C6H12O8·H2O (C2/c): calculated and measured properties

Volume. Calculations give 7.79 Å³/atom with r2SCAN+rVV10. Measurements give 8.22 Å³/atom (100 K, diffraction).